According to r²SCAN, HgAsN [P3m1] has a mean density of states in a window of roughly ±0.2 eV centred on E_F of 0.262 states/eV per atom and a ⟨v_F⟩ of 4.099 10⁵ m/s. At the PBEsol level, intermetallic NbV4Co [F-43m, #216] (remark: without LO-TO splitting) shows a top zone-centre optical mode of 413 1/cm. At the PBEsol level, yttrium carbide (Y3C2) [R-3m, #166] (under biaxial strain of +1.6% in the (11-20) plane, other dimensions fixed) shows a mean density of states in a window of roughly ±0.2 eV centred on E_F of 0.365 states/eV per atom, a strain energy of 4.181 meV/atom and an average in-plane stress (tensile positive) of 1.988 GPa. At the HSEsol level, Co3GeO4 [I-42m, #121] shows a largest local magnetic moment (spin contribution) of 2.379 μB. According to PBEsol, calcium cobalt copper oxide (Ca2Co2CuO5) [Amm2, #38] (biaxial ε_∥ = +1%, (001) plane) (remark: doubtful) has a mean density of states in a window of roughly ±0.2 eV centred on E_F of 0.714 states/eV per atom, a spin polarization ratio near the Fermi energy of -57.66 %, a strain energy of 1.125 meV/atom and an average in-plane stress (tensile positive) of 1.398 GPa. At the PBEsol level, Mn4N [Pm-3m] (-1.5% biaxial strain in the (110) plane) (remark: doubtful) shows a mean atomic volume of 10 Å³/atom. In the lab, unstrained Mn4N (Pm-3m) shows a volume of 11.57 Å³/atom (diffraction). According to r2SCANh, β-beryllium monoxide (uniaxially strained by -3% along [100], zero transverse strain) has a computed bandgap of 9.3 eV. As measured, unstrained BeO (P63mc) has a band gap of 10.6 eV. At the r²SCAN level, intermetallic ZrTiTa12W2 [Fm-3, #202] shows a mean atomic volume of 18 Å³/atom.